{"formula": "tetragonal BaMgPF", "sg": "P4/nmm", "xc": "DFT-r2SCAN", "atomic volume [A^3/atom]": 22.2}
{"formula": "tetragonal Rh4Al", "sg": "I4/m", "xc": "DFT-PBEsol", "atomic volume [A^3/atom]": 13.5}
{"formula": "orthorhombic Mg8SeTe7", "sg": "Pmm2", "xc": "DFT-HSE06", "atomic volume [A^3/atom]": 32.7}
{"formula": "tetragonal HfTi3Mo4N4", "sg": "I4mm", "xc": "DFT-HSE06", "atomic volume [A^3/atom]": 12.0}
{"formula": "hexagonal NiSn", "sg": "P6/mmm", "xc": "DFT-r2SCAN", "atomic volume [A^3/atom]": 17.0, "measured": "NiSn (P63/mmc): volume 18.18 Å³/atom (diffraction)"}
{"formula": "orthorhombic Au3Al2", "sg": "Pnma", "xc": "r2SCAN+D4", "atomic volume [A^3/atom]": 17.5}
{"formula": "monoclinic Zr2Sn3Se10", "sg": "C2/m", "xc": "r2SCAN+D3(BJ)", "atomic volume [A^3/atom]": 26.1}
{"formula": "monoclinic Pt2IBr2Cl3", "sg": "Cc", "xc": "DFT-r2SCAN", "atomic volume [A^3/atom]": 28.0}
{"formula": "hexagonal TiRuSi", "sg": "P-62m", "xc": "SevenNet-0 (machine-learned potential)", "atomic volume [A^3/atom]": 14.3, "measured": "TiRuSi (Ima2): volume 14.16 Å³/atom (diffraction)"}
{"formula": "monoclinic NiMoAlB2", "sg": "C2/m", "xc": "DFT-PBEsol", "atomic volume [A^3/atom]": 10.4}
{"formula": "tetragonal IrCoPtAl", "sg": "P4mm", "xc": "PET-OMat-S (machine-learned potential)", "atomic volume [A^3/atom]": 13.7}
{"formula": "rock-salt SrO", "sg": "Fm-3m", "xc": "SCAN", "atomic volume [A^3/atom]": 17.2, "measured": "volume 14.99 Å³/atom (diffraction)"}
{"formula": "tetragonal Mg2Y3ScPd6", "sg": "I4mm", "xc": "MACE-MPA-0 (machine-learned potential)", "atomic volume [A^3/atom]": 19.4}
{"formula": "rutile SnO2", "xc": "SevenNet-l3i5 (machine-learned potential)", "atomic volume [A^3/atom]": 12.6, "measured": "volume 11.91 Å³/atom (diffraction)"}
{"formula": "tetragonal Ca2TaNb3Ru6", "sg": "I4mm", "xc": "DFT-PBEsol", "atomic volume [A^3/atom]": 16.8}
{"formula": "orthorhombic Bi2SeSCl2", "sg": "Pmc2_1", "xc": "PET-OMat-S+D3(BJ) (machine-learned potential)", "atomic volume [A^3/atom]": 26.8}
{"formula": "tetragonal Nb2VAu2", "sg": "I4/mmm", "xc": "DFT-r2SCAN", "atomic volume [A^3/atom]": 16.8}
{"formula": "triclinic BaPtS6", "sg": "P-1", "xc": "DFT-r2SCAN", "atomic volume [A^3/atom]": 30.0}
{"formula": "Ga2Al3P5", "sg": "R3m", "xc": "PET-OMAD-S (machine-learned potential)", "atomic volume [A^3/atom]": 20.3}
{"formula": "WRu5", "sg": "P-62m", "xc": "r2SCAN+rVV10", "atomic volume [A^3/atom]": 13.8}
{"formula": "MgZn2Cd3SeSTe4", "sg": "Cm", "xc": "DFT-PBEsol", "atomic volume [A^3/atom]": 29.1}
{"formula": "tetragonal MgVRu2", "sg": "P4/mmm", "xc": "PET-MAD-S 1.6 (machine-learned potential)", "atomic volume [A^3/atom]": 14.1}
{"formula": "orthorhombic Fe13In2Ga", "sg": "Amm2", "xc": "PET-OMat-S (machine-learned potential)", "atomic volume [A^3/atom]": 12.9}
{"formula": "cubic MgHfNiCu", "sg": "F-43m", "xc": "SevenNet-0 (machine-learned potential)", "atomic volume [A^3/atom]": 15.3}